DFT results

crystal & space group & experimental value & theory & volume [A^3/atom] \\
\hline
Cs4ZnGe2O7 & P-1 & - & DFT-r2SCAN & 22.3 \\
Y$_3$CuZn$_2$ & Cmmm & - & DFT-r2SCAN & 22.0 \\
C10H4Cl6N2 & C2/c & volume 14.72 Å³/atom (100 K, diffraction) & r²SCAN+rVV10 & 14.3 \\
Ba6Pt2In & C2/m & - & DFT-r2SCAN & 39.6 \\
Ag4Al7 & Cm & - & DFT-r2SCAN & 16.5 \\
TlInCr$_2$O$_8$ & P$\bar{3}$m1 & - & DFT-r2SCAN & 17.0 \\
Cs$_2$B$_{12}$H$_{12}$ & Fm$\bar{3}$ & volume 13.80 Å³/atom (diffraction) & DFT-r2SCAN & 13.8 \\
AsTe & P$\bar{3}$m1 & - & r²SCAN+rVV10 & 26.7 \\
Mg$_{14}$AlSb & Amm2 & - & DFT-r2SCAN & 22.2 \\
ZrPdAl & Pnma & - & DFT-r2SCAN & 17.6 \\
HfTiMn & Imma & - & DFT-r2SCAN & 17.6 \\
RbKPaO4 & #107 & - & DFT-r2SCAN & 19.1 \\
BaRu$_4$Ge$_4$ & I4/m & - & DFT-r2SCAN & 18.4 \\
Ba$_2$As$_2$S$_5$ & Pca2$_1$ & volume 26.64 Å³/atom (diffraction) & r²SCAN+rVV10 & 26.5 \\
LiCdIn$_2$Br$_5$ & Cmc2$_1$ & - & r²SCAN+rVV10 & 29.2 \\
ScHf2B6 & P6/mmm & - & DFT-r2SCAN & 9.9 \\